Computed values

- FeCo6Ge3 (No. 11): r2SCAN meta-GGA density 8.89 g/cm³, energy above competing phases 123 meV/atom, cohesive energy 4.47 eV/atom, states at Fermi level 0.39 per eV per atom
- LiHg32Be6MoSe40 (P-4), (100) surface: r2SCAN+rVV10 surface energy 0.4 J/m²
- BiAsO3 (P21/c): an optimally tuned hybrid (PBE-based) tuned share of exact exchange at short range 22.5 %, spread of the Wannier function that it's tuned on 1.20 Å²
- Y3Ta7O22 (No. 163): HSE06 hybrid DFT volume 13 Å³ per atom
- La5Pd3 (No. 140): r2SCAN meta-GGA formation energy -0.6 eV per atom
- Ba2SnS4 (No. 14): an estimate of Ce³⁺'s light (PBEsol ΔSCF and a learned potential's force constants, scaled to measurement) estimated energy of Ce³⁺'s 5d-4f emission 2.46 eV
- Hf8Si7Se9 (No. 115): r2SCAN+rVV10 shear modulus 69 GPa, Young's modulus 171 GPa
- Zn5Ni24VO30 (C2/m), (20-1) surface: r2SCAN+U surface energy 1.4 J/m²
- Li29Mg6Ni4 (No. 139): r2SCAN meta-GGA density 1.30 g/cm³, energy above competing phases 29 meV/atom, cohesive energy 1.92 eV/atom, states at Fermi level 0.45 per eV per atom
- CdZn3In4Ge4N12 (P1): DD-r2SCANH with spin-orbit coupling calculated band gap 2.2 eV
- CaCr2O4 (calcium chromite) (No. 62): r2SCAN meta-GGA volume 10 Å³ per atom; vs measured: volume 10.23 Å³/atom (diffraction)
- CsRbPdTeO5 (No. 59): r2SCAN meta-GGA volume 17 Å³ per atom
- Bi16CrMoSb14Te48 (No. 8): r2SCAN+rVV10 magnetic moment 0.0 μB per atom
- PbScHf3Ta2Sb3S18 (P321): r2SCAN meta-GGA bulk modulus 28 GPa
- Sc4Pt12Be (No. 229): r2SCAN meta-GGA magnetic moment 0.0 μB per atom
- CaSn2Te3 (No. 139), V_Ca⁰: r2SCAN meta-GGA change of the net moment by a vacancy 0.00 μB
- BeMoO4 (I-4): r2SCAN meta-GGA magnetic moment 0.0 μB per atom
- Cs2Ga(NH2)F4 (P21): HSE06 hybrid DFT calculated least direct gap 4.95 eV, calculated band gap with spin-orbit coupling 4.95 eV, density 3.99 g/cm³, energy above competing phases 74 meV/atom
- Zr4AlPb2N2 (P63/mmc): r2SCAN meta-GGA formation energy -1.0 eV per atom
- Ge3As2Te6 (No. 186): rev-vdW-DF2 formation energy -0.1 eV per atom
- Heusler Ni2TiGa (No. 225), (331) facet, spin-restricted: r2SCAN meta-GGA work function 4.0 eV
- SiSe (silicon monoselenide) (No. 63): r2SCAN+rVV10 bulk modulus 32 GPa
- Y(AsF6)(BF4)2 (No. 11): r2SCAN meta-GGA bulk modulus 45 GPa
- LiMg3Cu4Sb4 (P-43m), (110) surface: r2SCAN meta-GGA surface energy 0.9 J/m²